Calculated properties

crystal  space group  case  functional  remark  result  experiment
Ca2ZrPbO6  P4/mmm, No. 123  -  PBE  -  heat of formation -2.30 eV per atom  -
Co4GeSi  P-6m2, No. 187  -  PBE  -  cell volume per atom 11.1 Å³/atom  -
In4Al2N3Sb3  P3m1, No. 156  -  PBE+D3  -  mean density of states in a window of roughly ±0.4 eV centred on E_F 0.182 states/eV per atom  -
La4AgAuCu2Se8  P2  +3% uniaxial strain along [010]  PBEsol  -  maximum distance from Cu to its first-shell neighbors 2.428 angstrom; average transverse strain -1.026 %  -
LiMgPdAu  F-43m  -  PET-OMat-S (machine-learned potential)  -  cell volume per atom 16.3 Å³/atom  -
Na2MgGeO4  C2/m, No. 12  -1.5% biaxial strain in the (001) plane  PBEsol  -  theoretical E_g^dir 2.910 eV  -
BaAu2Se4  I41/a, No. 88  -  PBEsol  doubtful: it includes the strain energy of another functional's geometry  heat of formation -0.61 eV per atom  -
zinc-blende InBi  -  -  MACE-MPA-0 (machine-learned potential)  -  cell volume per atom 39.2 Å³/atom  InBi (P4/nmm): volume 29.88 Å³/atom (diffraction)
SrAu2Se4  I41/a, No. 88  -  SevenNet-0 (machine-learned potential)  -  elastic constant C44 8.55 GPa; isotropic Poisson ratio (VRH) 0.397; speed of sound (longitudinal, polycrystalline) 2.616 km/s; aggregate shear-wave velocity V_S 1.080 km/s; Debye temperature Θ_D from the average sound velocity 120.7 K  -
Ba2PbTi3O9  P-3m1  -  MACE-MPA-0+D3(BJ) (machine-learned potential)  -  incompressibility 180 GPa  -
stannite-type Cu2ZnSnSe4  -  +1.5% biaxial strain in the (100) plane, other dimensions held  PBE+D3  -  theoretical E_gap 0.00 eV  unstrained Cu2ZnSnSe4 (kesterite): band gap 1.0 eV (direct)
WMoN2  P3m1, No. 156  P3m1 order with 6% unlike pairs  LDA  -  mean density of states in a window of roughly ±0.4 eV centred on E_F 0.365 states/eV per atom; energy per atom referenced to the P3m1-ordered phase with 12% unlike pairs 3.222 meV/atom  -
Ca2SrSnF8  P4mm, No. 99  -  PBE+D3(BJ)  -  electron effective mass m* 1.29 m_e  -
W3Mo5N8  P3m1, No. 156  +3% biaxial strain in the (0001) plane  PBE  -  cell volume per atom 10.6 Å³/atom  -
β-BaZn2As2  I4/mmm, No. 139  -  LDA  -  total density of states (TDOS) at E_F 0.047 states/eV per atom  -
CuZr  Cm, No. 8  -2% biaxial strain in the (010) plane  PBEsol  -  maximum distance from Zr to its first-shell neighbors 3.334 angstrom; ε_⊥ (normal to the (010) plane) 1.944 %  -